Volume: theory against experiment

### C6H16Cl4N2Pb (P21/c)
| source | value | notes |
|---|---|---|
| r²SCAN+rVV10 | 11.7 Å³/atom | calculated |
| experiment | 12.00 Å³/atom | 173 K, diffraction |

### α-MnC2O4·2H2O
| source | value | notes |
|---|---|---|
| r²SCAN+U+rVV10 | 9.33 Å³/atom | calculated |
| experiment | 10.20 Å³/atom | 293 K, diffraction |
| experiment | 9.98 Å³/atom | diffraction |

### C6H5HgN5S2 (C2/c)
| source | value | notes |
|---|---|---|
| r²SCAN+rVV10 | 13.43 Å³/atom | calculated |
| experiment | 14.20 Å³/atom | 298 K, diffraction |

### Li3In2 (R-3m)
| source | value | notes |
|---|---|---|
| PET-OMAD-S (machine-learned potential) | 18.42 Å³/atom | calculated |
| DFT (r2SCAN) | 18.94 Å³/atom | calculated |
| vdW-DF-C09 | 18.84 Å³/atom | calculated |
| DFT (PBEsol) | 18.4 Å³/atom | calculated |
| DFT (PBE) | 19.2 Å³/atom | calculated |
| experiment | 19.18 Å³/atom | diffraction |

### gamma-TaON
| source | value | notes |
|---|---|---|
| r²SCAN+D3(BJ)-ATM | 13.39 Å³/atom | calculated |
| DFT (PBEsol) | 13.43 Å³/atom | calculated |
| DFT (PBE) | 13.73 Å³/atom | calculated |
| DFT (LDA) | 13.11 Å³/atom | calculated |
| DFT (r2SCAN) | 13.46 Å³/atom | calculated |
| experiment | 13.51 Å³/atom | diffraction |

### C2H24Co2N22O8 (P-1)
| source | value | notes |
|---|---|---|
| r²SCAN+rVV10 | 8.39 Å³/atom | calculated |
| experiment | 8.67 Å³/atom | 133 K, diffraction |

### Mg3Cr2Si3O12 (Ia-3d)
| source | value | notes |
|---|---|---|
| DFT (r2SCAN) | 9.77 Å³/atom | calculated |
| r²SCAN+U | 9.78 Å³/atom | calculated |
| experiment | 9.86 Å³/atom | diffraction |

### SrSc2S4 (Pnma)
| source | value | notes |
|---|---|---|
| DFT (r2SCAN) | 21.71 Å³/atom | calculated |
| r²SCAN+rVV10 | 21.46 Å³/atom | calculated |
| hybrid DFT (HSE06) | 21.61 Å³/atom | calculated |
| experiment | 21.44 Å³/atom | diffraction |

### moschelite (HgI) (I4/mmm)
| source | value | notes |
|---|---|---|
| SevenNet-0+D3(BJ) (machine-learned potential) | 35.15 Å³/atom | calculated |
| r²SCAN+D3(BJ) | 35.89 Å³/atom | calculated |
| DFT (LDA) | 32.1 Å³/atom | calculated |
| r²SCAN+rVV10 | 35.14 Å³/atom | calculated |
| PET-OMAD-S+D3(BJ) (machine-learned potential) | 31.29 Å³/atom | calculated |
| experiment | 35.39 Å³/atom | diffraction |
| experiment | 34.92 Å³/atom | 150 K, diffraction |

### kamiokite (Fe2Mo3O8)
| source | value | notes |
|---|---|---|
| DFT (LDA) | 10.42 Å³/atom | calculated |
| hybrid DFT (HSE06) | 11.13 Å³/atom | calculated |
| DFT (PBEsol) | 10.77 Å³/atom | calculated |
| PBE0 | 11.14 Å³/atom | calculated |
| DFT (r2SCAN) | 11.01 Å³/atom | calculated |
| experiment | 11.20 Å³/atom | diffraction |
| experiment | 11.16 Å³/atom | diffraction |

### UPd2Si2 (I4/mmm)
| source | value | notes |
|---|---|---|
| DFT (LDA) | 16.05 Å³/atom | calculated |
| DFT (r2SCAN) | 17.2 Å³/atom | calculated |
| DFT (PBEsol) | 16.36 Å³/atom | calculated |
| DFT (PBE) | 17.01 Å³/atom | calculated |
| hybrid DFT (HSE06) | 17.26 Å³/atom | calculated |
| experiment | 17.67 Å³/atom | diffraction |

### diaboleite (Pb2Cu(OH)4Cl2)
| source | value | notes |
|---|---|---|
| DFT (r2SCAN) | 14.61 Å³/atom | calculated |
| r²SCAN+U+rVV10 | 14.3 Å³/atom | calculated |
| DFT (PBEsol) | 14.25 Å³/atom | calculated |
| CHGNet 0.3.0 (machine-learned potential) | 15.24 Å³/atom | calculated |
| SevenNet-0 (machine-learned potential) | 15.26 Å³/atom | calculated |
| experiment | 14.63 Å³/atom | diffraction |

### Ti2Ga3 (P4/m)
| source | value | notes |
|---|---|---|
| DFT (r2SCAN) | 15.48 Å³/atom | calculated |
| r²SCAN+rVV10 | 15.33 Å³/atom | calculated |
| DFT (PBEsol) | 15.19 Å³/atom | calculated |
| DFT (PBE) | 15.86 Å³/atom | calculated |
| PET-OMat-S (machine-learned potential) | 15.86 Å³/atom | calculated |
| experiment | 15.84 Å³/atom | diffraction |

### C6H9BrN2S2 (C2/c)
| source | value | notes |
|---|---|---|
| r²SCAN+D3(BJ) | 11.27 Å³/atom | calculated |
| HSE06+D3 | 11.6 Å³/atom | calculated |
| rVV10 | 11.31 Å³/atom | calculated |
| MACE-MPA-0+D3(BJ) (machine-learned potential) | 11.71 Å³/atom | calculated |
| experiment | 11.80 Å³/atom | 291 K, diffraction |

### (H3O)HSO4 (P21/c)
| source | value | notes |
|---|---|---|
| r²SCAN+rVV10 | 9.23 Å³/atom | calculated |
| experiment | 9.63 Å³/atom | 160 K, diffraction |

### C17H20N2O (P1)
| source | value | notes |
|---|---|---|
| r²SCAN+rVV10 | 8.59 Å³/atom | calculated |
| experiment | 9.03 Å³/atom | 123 K, diffraction |